Simulation summary

With PET-OMat-S (machine-learned potential), we obtain for rhombohedral ordered In0.5Ga0.5Sb0.75P0.25 (R3m) (+1% (0001) biaxial strain) a V/N of 31.4 A^3/atom.
Calculations on NbW3C2N2 (Pmm2) (+2% biaxial strain in the (001) plane) with PBEsol yield a V/N of 10.7 A^3/atom.
With vdW-DF2, we obtain for tetragonal ReMoO6 (P4mm) a V/N of 14.4 A^3/atom.
Calculations on Nb2MoO6 (P42/mnm) (-1.5% uniaxial strain along [001]) with r2SCAN yield a V/N of 11.5 A^3/atom.
With PBEsol, we obtain for hawleyite (cadmium(II) sulfide) a V/N of 24.8 A^3/atom. Experimentally, it has a volume of 24.81 Å³/atom (diffraction).
Calculations on orthorhombic ordered Hf0.5Zr0.5GeSe4 (Pmm2) (at p = 7.5 GPa) with LDA yield a V/N of 20.8 A^3/atom.
With PBE, we obtain for TaZrC2 (P-6m2) (at 6 GPa) a V/N of 13.8 A^3/atom.
Calculations on ZrHf2NbN4 (Cmmm) with PBE yield a V/N of 11.5 A^3/atom.